Calculated properties

Task: estimate the r2SCAN meta-GGA result for PbBPO5 (lead borophosphate) (P3121).
Answer: lattice parameter a 6.929 Å and c-axis length 6.876 Å
As measured, PbBPO5 (P3121) has a = 6.851, c = 6.821 Å (diffraction).

Q: What does HSE12 give for InSbS (Cm)?
A: The calculated lowest direct bandgap is 1.832 eV and the m_h* (harmonic average over directions) is 0.518 m0.

Q: What does r2SCAN meta-GGA give for a neutral Mn vacancy (site 1 of 2) in Mn2O3 (Ia-3) (40-atom cell)?
A: The total magnetic moment per cell is 57 μB and the maximum spin magnetic moment on a single atom is 3.470 μB.

Q: What does PET-MAD-S 1.6 (machine-learned potential) give for the neutral V_{Sb} defect (site 1 of 2) in Sn4Sb3Te (Cmmm) (32-atom cell, chemical potentials of the pure elements)?
A: The formation energy E_f is 0.86 eV.